First-principles data

Formula, Space group, System, Method, V/N [A^3/atom], measured
Ge6SSe3Te2, "C2/m, no. 12", 3 GPa, PET-OMat-S (machine-learned potential), 22.6, -
MnO2, "P42nm, no. 102", under biaxial strain of +3% in the (001) plane, r2SCAN, 9.6, unstrained MnO2 (P42/mnm): volume 9.25 Å³/atom (diffraction)